{"formula": "monoclinic Mg₃Se₂S (331̄)", "sg": "Cc, #9", "xc": "r2SCAN+rVV10", "surface energy per unit area [J m-2]": 0.7}
{"formula": "Ni2Sb", "sg": "P4/nmm", "xc": "DFT (r2SCAN)", "bulk modulus B0 [GPa]": 147}
{"formula": "rhombohedral KBe₆IBr₁₂ (43̄1̄1)", "sg": "R3̄, #148", "xc": "r2SCAN+rVV10", "adsorption energy of CO calculated with this run's functional [eV]": -0.86, "bond length of adsorbed CO [Å]": 1.123}
{"formula": "SrSn2As2", "sg": "R-3m", "xc": "r2SCAN+rVV10", "calculated band gap Eg [eV]": 0.0}
{"formula": "orthorhombic ordered Hf₀.₅Ti₀.₅O₂", "sg": "Pmma, #51", "case": "element: O, temperature: 1200, vacancies: 1", "xc": "PET-MAD corrected by r2SCAN+U, by classical dynamics", "remark": "an upper limit, from simulated cells that differ widely", "log10 O self-diffusivity (or upper limit) in MD simulations with a DFT-corrected force field at T = 1200 K and 1% O-site vacancy concentration [cm²/s]": -6.68, "log10 partial ionic conductivity of oxygen at 1200 K with 1% of O sites unoccupied (DFT-corrected force-field MD, value or upper bound) [S/cm]": -0.30}
{"formula": "monoclinic ordered LiTe₀.₅S₁.₅ (100)", "sg": "P2₁/c, #14", "xc": "DFT (r2SCAN)", "surface energy per unit area [J m-2]": 0.2}
{"formula": "tetragonal Ti₂Ta₁₈Hg₃Cd", "sg": "P4mm, #99", "xc": "DFT (r2SCAN)", "formation energy per atom [eV/atom]": 0.0}
{"formula": "KTaO3", "sg": "Pm-3m", "measured": "formation enthalpy = -1408 kJ/mol, or -2.919 eV/atom (perovskite, powder, calorimetry)", "xc": "r2SCANh", "formation energy per atom [eV/atom]": -2.9}
{"formula": "KYMgCdSeS3", "sg": "R3m", "xc": "r2SCAN+rVV10", "modulus of elasticity in shear [GPa]": 22, "Young's modulus [GPa]": 59}
{"formula": "SbSe2", "sg": "C2/m", "case": "(31-2) surface", "xc": "the study of adsorption in HSE06 (starting from r2SCAN+rVV10's structures)", "ΔE_ads(CO) at the HSE06 level [eV]": -0.06}
{"formula": "orthorhombic Ni₂RuMoRe₂O₁₁F", "sg": "Amm2, #38", "xc": "DFT (r2SCAN)", "modulus of elasticity in shear [GPa]": 92, "Young's modulus [GPa]": 241}
{"formula": "rhombohedral Ba₂HoBiO₆", "sg": "R3̄, #148", "xc": "DFT (r2SCAN)", "density ρ [g/cm³]": 7.85, "energy relative to competing phases [meV per atom]": -96}